First-principles data

| Formula | Symmetry | Case | lab value | Theory | Result |
|---|---|---|---|---|---|
| Ga$_{2}$AsSb | R3m | - | - | DFT (PBEsol) | a 4.171 Å; length of lattice vector c 40.84 Å; density 5.442 g/cc; average nearest-neighbor distance ⟨d$_{NN}$⟩ 2.516 Å |
| wurtzite SiGe | - | uniaxial strain ε = +2% along [1-100] | - | DFT (PBE) | a 3.999 Å; length of lattice vector c 6.496 Å; density 3.764 g/cc; average nearest-neighbor distance ⟨d$_{NN}$⟩ 2.427 Å; distance from silicon to the closest atom in its first coordination shell 2.427 Å; maximum first-shell Si–neighbour separation r$_{max}$ 2.445 Å |
| ScGdO$_{3}$ | Pnma | (001) biaxial strain, ε = +2% | ScGdO3 (Pnma): a = 5.745, b = 7.929, c = 5.481 Å (diffraction, on the paper's own axes); unstrained ScGdO3 (perovskite, Pnma): density = 6.638 g/cm³ (from unit-cell volume) | DFT (PBE) | a 5.899 Å; lattice parameter b 8.185 Å; length of lattice vector c 5.427 Å; density 6.342 g/cc; average nearest-neighbor distance ⟨d$_{NN}$⟩ 2.152 Å; distance from gadolinium to the closest atom in its first coordination shell 2.269 Å |
| W$_{4}$Se$_{5}$Te$_{3}$ | P3m1 | - | - | PBE+D3(BJ) | a 3.354 Å; length of lattice vector c 26.27 Å; density 9.819 g/cc; average nearest-neighbor distance ⟨d$_{NN}$⟩ 2.598 Å; distance from tellurium to the closest atom in its first coordination shell 2.700 Å; maximum first-shell Te–neighbour separation r$_{max}$ 2.708 Å |
| MnAgSrF$_{6}$ | C2/c | - | - | PBE+U | a 5.965 Å; lattice parameter b 9.909 Å; length of lattice vector c 10.03 Å; β angle of the conventional unit cell 92.60 degrees |
| Ga6AlAs7 | R3m | +3% uniaxial strain along [1-100] | - | DFT (PBEsol) | a 4.089 Å; length of lattice vector c 68.28 Å; density 4.981 g/cc; average nearest-neighbor distance ⟨d$_{NN}$⟩ 2.455 Å; distance from aluminum to the closest atom in its first coordination shell 2.461 Å; maximum first-shell Al–neighbour separation r$_{max}$ 2.484 Å |
| MgGeO$_{3}$ | C2/m | (001) biaxial strain, ε = +1% | unstrained MgGeO3 (ilmenite, R-3): density = 4.97 g/cm³ | DFT (PBEsol) | a 12.75 Å; lattice parameter b 3.067 Å; length of lattice vector c 5.770 Å; density 4.356 g/cc; average nearest-neighbor distance ⟨d$_{NN}$⟩ 1.808 Å; distance from magnesium to the closest atom in its first coordination shell 2.016 Å |
| Na5NiF8 | C2/m | - | - | PBE+U | a 11.30 Å; lattice parameter b 6.533 Å; length of lattice vector c 6.693 Å; β angle of the conventional unit cell 124.1 degrees |
| MoWCSi | P3m1 | (0001) biaxial strain, ε = -1% | - | DFT (PBEsol) | a 2.932 Å; length of lattice vector c 6.554 Å; density 10.89 g/cc; average nearest-neighbor distance ⟨d$_{NN}$⟩ 2.270 Å; distance from molybdenum to the closest atom in its first coordination shell 2.198 Å; maximum first-shell Mo–neighbour separation r$_{max}$ 2.198 Å |
| In$_{6}$SbAs$_{5}$ | P3m1 | uniaxial strain ε = -1% along [0001] | - | DFT (r2SCAN) | a 4.384 Å; length of lattice vector c 21.24 Å; density 5.566 g/cc; average nearest-neighbor distance ⟨d$_{NN}$⟩ 2.647 Å; distance from arsenic to the closest atom in its first coordination shell 2.620 Å; maximum first-shell As–neighbour separation r$_{max}$ 2.665 Å |
| Zr$_{2}$HfCN$_{2}$ | P3m1 | uniaxial strain ε = -2.4% along [0001] | - | DFT (PBEsol) | a 3.258 Å; length of lattice vector c 7.721 Å; density 9.383 g/cc; average nearest-neighbor distance ⟨d$_{NN}$⟩ 2.266 Å; distance from carbon to the closest atom in its first coordination shell 2.257 Å; maximum first-shell C–neighbour separation r$_{max}$ 2.294 Å |
| WHf$_{4}$Si$_{5}$ | R-3m | - | - | DFT (PBEsol) | a 3.703 Å; length of lattice vector c 45.25 Å; density 9.624 g/cc; average nearest-neighbor distance ⟨d$_{NN}$⟩ 2.602 Å; distance from tungsten to the closest atom in its first coordination shell 2.495 Å; maximum first-shell W–neighbour separation r$_{max}$ 2.495 Å |
| Ti$_{3}$Hf$_{5}$N$_{8}$ | C2/m | - | - | DFT (PBEsol) | a 10.80 Å; lattice parameter b 6.238 Å; length of lattice vector c 5.367 Å; density 11.19 g/cc; average nearest-neighbor distance ⟨d$_{NN}$⟩ 2.184 Å; β angle of the conventional unit cell 109.6 degrees |
| Pd3Ni3GeSi2 | P-6 | - | - | DFT (PBE) | a 6.221 Å; length of lattice vector c 3.528 Å; density 8.763 g/cc; average nearest-neighbor distance ⟨d$_{NN}$⟩ 2.399 Å; distance from silicon to the closest atom in its first coordination shell 2.351 Å; maximum first-shell Si–neighbour separation r$_{max}$ 2.528 Å |
| δ-Pd2Al3 | P-3m1 | -1.5% biaxial strain in the (11-20) plane | unstrained Pd2Al3 (P-3m1): density = 6.132 g/cm³ (X-ray); unstrained Pd2Al3 (hexagonal, P-3m1): a = 4.216, c = 5.166 Å (X-ray diffraction) | DFT (PBEsol) | a 4.166 Å; length of lattice vector c 5.086 Å; density 6.297 g/cc; average nearest-neighbor distance ⟨d$_{NN}$⟩ 2.496 Å; distance from palladium to the closest atom in its first coordination shell 2.491 Å; maximum first-shell Pd–neighbour separation r$_{max}$ 2.906 Å |
| W$_{4}$Nb | Fmmm | - | - | DFT (PBEsol) | a 3.168 Å; lattice parameter b 4.485 Å; length of lattice vector c 22.53 Å; density 17.19 g/cc; average nearest-neighbor distance ⟨d$_{NN}$⟩ 2.727 Å; distance from niobium to the closest atom in its first coordination shell 2.746 Å |
| TaNbIn2Se4 | P-6m2 | at 1.5 GPa | - | DFT (PBEsol) | a 3.363 Å; length of lattice vector c 36.50 Å; density 7.609 g/cc; average nearest-neighbor distance ⟨d$_{NN}$⟩ 2.643 Å; distance from indium to the closest atom in its first coordination shell 2.871 Å; maximum first-shell In–neighbour separation r$_{max}$ 2.906 Å |
| Ni$_{8}$BaAs$_{4}$ | I4/m | - | - | DFT (PBE) | a 10.27 Å; length of lattice vector c 3.720 Å |
| antifluorite PbMg$_{2}$ | - | - | a = 6.86 Å, density = 5.1 g/cm³ (antifluorite) | DFT (PBEsol) | a 6.828 Å; density 5.338 g/cc; average nearest-neighbor distance ⟨d$_{NN}$⟩ 2.957 Å |
| Mo$_{4}$TaTi | Amm2 | uniaxial strain ε = +2.4% along [001] | - | DFT (PBE) | a 4.435 Å; lattice parameter b 3.177 Å; length of lattice vector c 13.87 Å; density 10.41 g/cc; average nearest-neighbor distance ⟨d$_{NN}$⟩ 2.729 Å; distance from titanium to the closest atom in its first coordination shell 2.729 Å |
| IrO$_{2}$ | P4$_{2}$/mnm | (110) biaxial strain, ε = +2% | unstrained IrO2 (P42/mnm): density = 11.7 g/cm³; unstrained IrO2 (rutile, P42/mnm): a = 4.49, c = 3.14 Å | DFT (r2SCAN) | a 4.529 Å; length of lattice vector c 3.242 Å; density 11.20 g/cc; average nearest-neighbor distance ⟨d$_{NN}$⟩ 1.986 Å; distance from iridium to the closest atom in its first coordination shell 1.958 Å; maximum first-shell Ir–neighbour separation r$_{max}$ 2.039 Å |
| Li4Fe3CoO8 | R-3m | +0.5% uniaxial strain along [0001] | - | DFT (PBEsol) | a 5.764 Å; length of lattice vector c 14.47 Å; density 4.572 g/cc; average nearest-neighbor distance ⟨d$_{NN}$⟩ 2.000 Å; distance from cobalt to the closest atom in its first coordination shell 1.936 Å; maximum first-shell Co–neighbour separation r$_{max}$ 1.936 Å |
| hexagonal InN | - | uniaxial strain ε = +3% along [0001] | unstrained InN (P63mc): a = 3.548, c = 5.703 Å; unstrained InN (wurtzite, P63mc): density = 6810 kg/m³, or 6.81 g/cm³ (300 K) | DFT (PBE) | a 3.557 Å; length of lattice vector c 5.965 Å; density 6.546 g/cc; average nearest-neighbor distance ⟨d$_{NN}$⟩ 2.191 Å; distance from indium to the closest atom in its first coordination shell 2.191 Å; maximum first-shell In–neighbour separation r$_{max}$ 2.219 Å |
| SnSi$_{4}$C$_{5}$ | I-4m2 | - | - | DFT (PBEsol) | a 3.169 Å; length of lattice vector c 22.55 Å; density 4.270 g/cc; average nearest-neighbor distance ⟨d$_{NN}$⟩ 1.922 Å; distance from silicon to the closest atom in its first coordination shell 1.889 Å; maximum first-shell Si–neighbour separation r$_{max}$ 1.911 Å |
| HgCd$_{3}$S$_{3}$Se | P3m1 | - | - | DFT (PBEsol) | a 4.176 Å; length of lattice vector c 13.60 Å; density 5.763 g/cc; average nearest-neighbor distance ⟨d$_{NN}$⟩ 2.538 Å |
| Sn$_{2}$GdKO$_{6}$ | P4/mmm | - | - | DFT (PBEsol) | a 4.019 Å; length of lattice vector c 8.121 Å; density 6.706 g/cc; average nearest-neighbor distance ⟨d$_{NN}$⟩ 2.172 Å |
| Mn$_{2}$SSe | P-6m2 | uniaxial strain ε = +1% along [1-100] | - | DFT (PBEsol) | a 3.540 Å; length of lattice vector c 5.937 Å; density 5.722 g/cc; average nearest-neighbor distance ⟨d$_{NN}$⟩ 2.491 Å; distance from selenium to the closest atom in its first coordination shell 2.576 Å; maximum first-shell Se–neighbour separation r$_{max}$ 2.584 Å |
| ReMoW$_{2}$S$_{8}$ | Pmm2 | uniaxial strain ε = +0.75% along [100] | - | PBE+D3(BJ) | a 3.162 Å; lattice parameter b 12.09 Å; length of lattice vector c 5.453 Å; density 7.221 g/cc; average nearest-neighbor distance ⟨d$_{NN}$⟩ 2.396 Å; distance from rhenium to the closest atom in its first coordination shell 2.365 Å |
| FeB-type MnB | - | - | a = 5.56, b = 2.977, c = 4.145 Å (diffraction, on the paper's own axes), density = 6.2 g/cm³ (288 K) | DFT (PBE) | a 5.441 Å; lattice parameter b 2.981 Å; length of lattice vector c 4.112 Å; density 6.548 g/cc; average nearest-neighbor distance ⟨d$_{NN}$⟩ 1.982 Å; distance from manganese to the closest atom in its first coordination shell 2.162 Å |
| WMoS4 | P-3m1 | - | - | PBE+D3(BJ) | a 3.152 Å; length of lattice vector c 24.23 Å; density 6.500 g/cc; average nearest-neighbor distance ⟨d$_{NN}$⟩ 2.404 Å |
| NbSnS$_{2}$Se$_{2}$ | P3m1 | under an applied pressure of 2 GPa | - | PBE+D3(BJ) | a 3.480 Å; length of lattice vector c 11.69 Å; density 5.875 g/cc; average nearest-neighbor distance ⟨d$_{NN}$⟩ 2.573 Å; distance from niobium to the closest atom in its first coordination shell 2.478 Å; maximum first-shell Nb–neighbour separation r$_{max}$ 2.617 Å |
| PbSi$_{3}$C$_{2}$Ge$_{2}$ | Pm | uniaxial strain ε = +2% along [001] | - | DFT (PBE) | a 6.220 Å; lattice parameter b 3.204 Å; length of lattice vector c 14.52 Å; density 5.396 g/cc; average nearest-neighbor distance ⟨d$_{NN}$⟩ 2.139 Å; distance from silicon to the closest atom in its first coordination shell 1.847 Å |